DFT results

Task: estimate the GGA-PBE result for rhombohedral HfZrPb2O6 (R3m) (uniaxial strain ∥ [0001]: -0.8%).
Answer: mean electron effective mass 0.36 m_e

Q: What does RPBE give for ScAg2Cd (Fm-3m)?
A: The density of states within about 0.2 eV of the Fermi level is 0.695 states/eV per atom and the mean Fermi velocity is 4.901 10⁵ m/s.

Q: What does r2SCAN+rVV10 give for 2H-MoTe2 (P63/mmc)?
A: The calculated band gap is 0.81 eV.
When it is measured, the band gap is 0.88 eV (2H, 300 K, infrared measurement at ambient conditions).

Q: What does CHGNet 0.3.0 (machine-learned potential) give for TaNb4VN6 (P-6) (-1% uniaxial strain along [1-100])?
A: The energy relative to the unstrained cell is -0.259 meV/atom and the uniaxial stress, positive in tension is -0.063 GPa.

Task: estimate the r²SCAN result for CeNiSi2 (Cmcm) (-3% biaxial strain in the (001) plane, other dimensions held).
Answer: density of states within about 0.2 eV of the Fermi level 0.770 states/eV per atom

Task: estimate the GGA-PBEsol result for hexagonal SnAgAu2 (P-6m2).
Answer: resistivity times mean free path, ρλ (along c) 9.677 10⁻¹⁶ Ω m²

Q: What does DFT-LDA give for Co3Cu2 (Immm) (-1.6% uniaxial strain along [100])?
A: The lattice constant a is 2.396 Å, the lattice constant b is 3.551 Å, the lattice constant c is 12.11 Å, the density is 9.794 g/cm³, the mean distance to the nearest neighbour is 2.396 Å and the shortest distance from Cu to its first shell of neighbours is 2.396 Å.

Q: What does DFT-LDA give for cubic SrTiO3 (Pm-3m) (+1.5% uniaxial strain along [111])?
A: The energy relative to the unstrained cell is 2.349 meV/atom and the uniaxial stress, positive in tension is 4.369 GPa.

Q: What does GGA-PBEsol give for tetragonal Ni2YSi2 (I4/mmm) (uniaxial strain ∥ [001]: -2%)?
A: The mean transverse strain is 0.685 %.

Q: What does PET-OMAD-S (machine-learned potential) give for AuAlSTe (R3m)?
A: The shear modulus (Hill average) is 14.13 GPa, the Young's modulus (Hill average) is 38.78 GPa, the elastic constant C11 is 103.2 GPa, the elastic constant C12 is 67.05 GPa, the elastic constant C13 is 22.55 GPa and the elastic constant C33 is 60.73 GPa.

Task: estimate the GGA-PBEsol result for Sn5Ga3 (C2/m) (on the lattice of In5Ga3).
Answer: mean distance to the nearest neighbour 3.122 Å and mean distance from the Sn site to its 12 nearest neighbours 3.190 Å

Q: What does GGA-PBEsol give for YSc2InN4 (P2/m)?
A: The volume is 12.3 Å³/atom.

Q: What does SevenNet-l3i5+D3(BJ) (machine-learned potential) give for BaSrTi2O6 (Fm-3m) (+1.12% shear strain between [001] and [110])?
A: The energy relative to the unstrained cell is 0.528 meV/atom and the shear stress is 1.213 GPa.

Task: estimate the TPSS result for tetragonal BaTiO3 (P4mm) (remark: doubtful: it includes the strain energy of another functional's geometry).
Answer: energy relative to the Amm2 structure -0.44 meV/atom

Task: estimate the GGA-PBE result for tetragonal Zr2SrBaO6 (P4/mmm).
Answer: calculated band gap 3.20 eV

Q: What does SevenNet-0+D3(BJ) (machine-learned potential) give for orthorhombic Ti2ScKO6 (Amm2)?
A: The formation energy is -2.99 eV/atom.